At the phonons at Γ and the response to a field (r2SCAN) level, kesterite Ag2GeS4Zn in #82 shows a static permittivity, as AMSET was given it of 9.2 and a polar phonon's effective energy of 34 meV.
According to r2SCAN+rVV10, Ac3Si4Zn2(112) surface in #12 has a surface energy of 1.14 J/m2.
At the r2SCAN+rVV10 level, the (110) surface of K2In2Te3 in C2/m shows a surface energy of 0.41 J/m2.
According to DFT (r2SCAN), GaMnV6 in #200 has a density of 6.78 g/cm³, an energy above competing phases of 27 meV/atom, a cohesive energy of 4.43 eV/atom and a states at Fermi level of 0.55 per eV per atom.
At the Boltzmann equation in the hybrid HSE06 level, GdKNaNbO5 in #129 shows a share of the lattice thermal conductivity that is tunnelling between modes at 300 K by the Boltzmann equation in HSE06 of 17.88 % and a mean width of the phonons, as a share of their frequency, at 300 K by the Boltzmann equation in HSE06 of 5.52 %.
At the r2SCAN+rVV10 level, antimony thiophosphate in #2 shows a net magnetic moment of 0.00 μB/atom.
At the DFT (r2SCAN) level, Cl9In2Ta3 in #12 shows a net magnetic moment of 0.00 μB/atom.
According to hybrid DFT (HSE06), Cl3InNa in #4 has a calculated least direct gap of 3.56 eV.
According to r2SCAN+rVV10, the (10-13) surface of BaGaGe in P63/mmc has a surface energy of 0.75 J/m2.
At the DFT (r2SCAN) level, LaSn6Sr in #166 shows a root-mean-square Fermi velocity of 6.29 10⁵ m/s, a plasma frequency along a of 3.57 eV, a plasma frequency along b of 3.57 eV and a plasma frequency along c of 5.63 eV.
According to hybrid DFT (HSE06), Ca2Hf3O8 in #12 has a calculated band gap of 5.82 eV.
According to DFT (PBEsol), TiCrC2 in R-3m has a formation energy of -0.43 eV/atom.
At the ensemble Monte Carlo (on r2SCAN's valleys corrected by HSE06) level, GeSe4Zn2 in #121 shows a fall of the electrons' velocity between the field of its maximum and twice that field of 14 %, a maximum drift velocity of electrons of 0.55 10⁷ cm/s, a field at which electrons reach 90% of their maximum velocity of 20 kV/cm, an electron mobility along the field by Monte Carlo of 340 cm²/(V s), a mean energy of electrons at 100 kV/cm of 0.157 eV and a mean velocity of electrons over their first 50 nm at 100 kV/cm of 0.52 10⁷ cm/s.
According to an independent-particle absorption spectrum (r2SCAN, shifted to HSE06's gap), Tl3SbBr6 in P21/c has a calculated height of the onset of absorption above the band gap of 0.13 eV, a birefringence at 589 nm of 0.116 and a refractive index at 589 nm of 2.50.
At the DFT (PBEsol) level, C2Hf3O(310) surface in #12 shows a surface energy of 1.86 J/m2.
According to r2SCAN+rVV10, RbSm(CO3)2 in C2/c has a density of 4.28 g/cm³ and an energy above competing phases of -42 meV/atom.
At the r2SCAN+U level, Mg2GeO4 in Pnma shows a volume of 10.9 Å³/atom. Measurements on Mg2GeO4 (Fd-3m) find a volume of 10.01 Å³/atom (diffraction).
According to linear response in r2SCAN, ScZr7 in #71 has an electron-phonon coupling λ of 0.32.
At the DFT (r2SCAN) level, Ga3Y2 in #63 shows a root-mean-square Fermi velocity of 4.60 10⁵ m/s, a plasma frequency along a of 3.16 eV, a plasma frequency along b of 1.98 eV and a plasma frequency along c of 3.93 eV.
According to DFT (r2SCAN), ε-tantalum nitride(10-11) surface in #189 has a work function of 4.01 eV. Experiment gives TaN (phase not stated) a work function of 4.3 eV (film, approximate, gate metal).
At the HSEsol level, Ag2CuTaTe4 in P-42m shows a volume of 29.9 Å³/atom.
According to DFT (r2SCAN), ordered Mg0.5Hg0.5S in #115 has a volume of 24.2 Å³/atom.
At the DFT (r2SCAN) level, ilmenite-type sodium bismuthate shows an electronic permittivity by r2SCAN of 4.01.
At the DFT (r2SCAN) level, FLa4N3(201) surface in #65 shows a surface energy of 0.74 J/m2.